Computed values

orthorhombic Co2Ni2AlSi7 in Fmm2
functional: GGA-PBE
density ρ: 4.799 g/cm^3
mean nearest-neighbour (NN) spacing: 2.322 Å
a: 7.642 Å
unit-cell edge length b: 7.661 Å
unit-cell parameter c: 10.85 Å
average nearest-neighbor distance at the 10-coordinate Al site: 2.578 Å

orthorhombic NbTiO4 in Pmn21, lattice fixed to that of NbWO4
functional: r²SCAN
near-Fermi-level density of states (DOS, window half-width ≈ 0.4 eV): 0.219 states/eV per atom

monoclinic MgZn7Te8 in Pm, +1.6% uniaxial strain parallel to [100]
functional: GGA-PBEsol
maximum distance from Mg to its first-shell neighbors: 2.767 Å
mean transverse strain ε_trans: -0.453 %

cubic Li2CuSb in F-43m
functional: GGA-PBEsol
mean atomic volume: 15 Å3/atom

beta-nickel diarsenide, +0.8% biaxial strain parallel to (001)
functional: GGA-PBE
mean atomic volume: 17 Å3/atom
experimental value: unstrained NiAs2 (Pnnm): volume = 16.29 Å³/atom (diffraction)

orthorhombic TiTa3Mo4 in Cmm2, +1% biaxial strain parallel to (010)
functional: PET-OMat-S (machine-learned potential)
strain energy: 2.743 meV/atom
mean in-plane stress σ_∥ (positive = tensile): 2.522 GPa

monoclinic RuCo3Si8 in C2/m
functional: GGA-PBE
a: 12.80 Å
unit-cell edge length b: 3.811 Å
unit-cell parameter c: 6.710 Å
density ρ: 5.157 g/cm^3
mean nearest-neighbour (NN) spacing: 2.331 Å
∠(a, c) of the conventional cell: 98.49 deg

MnP-type chromium phosphide, +0.75% biaxial strain parallel to (001)
functional: GGA-PBEsol
a: 5.320 Å
unit-cell edge length b: 3.040 Å
unit-cell parameter c: 5.861 Å
density ρ: 5.815 g/cm^3
mean nearest-neighbour (NN) spacing: 2.290 Å
d_min(P–first shell): 2.290 Å
experimental value: CrP (Pnma): a = 5.36, b = 3.11, c = 6.02 Å (on the paper's own axes); unstrained CrP (Pnma): density = 5.49 g/cm³ (X-ray)

cubic W3Ru in Pm-3n
functional: MACE-MPA-0 (machine-learned potential)
E_form: 0.1 eV per atom

AlCl3, sheet
functional: LDA
ionization energy: 8.1 eV

orthorhombic Ga4As3Sb in Amm2
functional: SevenNet-l3i5 (machine-learned potential)
min. optical phonon freq. at Γ (imag. as negative): 58.14 cm-1

HfWN in P31m, +2.4% biaxial strain in the (11-20) plane
functional: r²SCAN
remark: doubtful
strain energy: 23.79 meV/atom

GdTlSeTe in R3m
functional: r²SCAN
maximum spin magnetic moment on a single atom: 7.000 μ_B

Be3ZnS3Se in R3m
functional: PET-OMat-S (machine-learned potential)
elastic modulus C44: 46.28 GPa
ν (Hill average): 0.234
longitudinal wave speed c_L in a polycrystal: 6.632 km s⁻¹
S-wave velocity of the polycrystalline material: 3.907 km s⁻¹
Debye temperature derived from elastic moduli: 505.4 K

orthorhombic Ti2V2Si3Hf in Pmmm
functional: GGA-PBEsol
near-Fermi-level density of states (DOS, window half-width ≈ 0.2 eV): 0.772 states/eV per atom

rhombohedral SrZrBi2 in R-3m
functional: rev-vdW-DF2
remark: doubtful: it includes the strain energy of another functional's geometry
E_form: -0.6 eV per atom

monoclinic AlGaO3 in Cm
functional: RPBE
computed E_g (direct): 3.286 eV
experimental value: AlGaO3 (alloy, R-3c): band gap = 6.45 eV (film, XPS energy-loss onset)

rhombohedral MgCu4O5 in R3m
functional: GGA-PBE
near-Fermi-level density of states (DOS, window half-width ≈ 0.2 eV): 1.000 states/eV per atom
spin polarization around the Fermi energy: -12.41 %
maximum spin magnetic moment on a single atom: 0.270 μ_B

Heusler FeCo2Si, +1% biaxial strain parallel to (001)
functional: WC
remark: doubtful
near-Fermi-level density of states (DOS, window half-width ≈ 0.2 eV): 0.908 states/eV per atom
spin polarization around the Fermi energy: -58.43 %

MnZn4 in Im-3m
functional: GGA-PBEsol
remark: not the ground state
magnetic moment: 0.0 Bohr magnetons per atom

tetragonal Ga6InAlN8 in P-42m, +0.5% biaxial strain parallel to (001)
functional: GGA-PBEsol
a: 4.567 Å
unit-cell parameter c: 9.020 Å
density ρ: 5.933 g/cm^3
mean nearest-neighbour (NN) spacing: 1.947 Å
d_min(N–first shell): 1.898 Å
maximum distance from N to its first-shell neighbors: 2.119 Å

cubic MgO (magnesium oxide) in F-43m
functional: GW (G0W0 from PBE)
computed band gap: 5.6 eV
experimental value: MgO (NaCl type, Fm-3m): band gap = 8.0 eV

tetragonal NaLiB2O4 in I-4, -3.6% strain along [110], no Poisson relaxation
functional: SCAN
CBM effective mass: 0.67 m0

tetragonal SrPbZrTiO6 in P4mm, +3% uniaxial strain parallel to [001]
functional: GGA-PBEsol
a: 3.956 Å
unit-cell parameter c: 8.539 Å
density ρ: 6.584 g/cm^3
mean nearest-neighbour (NN) spacing: 2.073 Å
d_min(Ti–first shell): 1.775 Å
maximum distance from Ti to its first-shell neighbors: 2.237 Å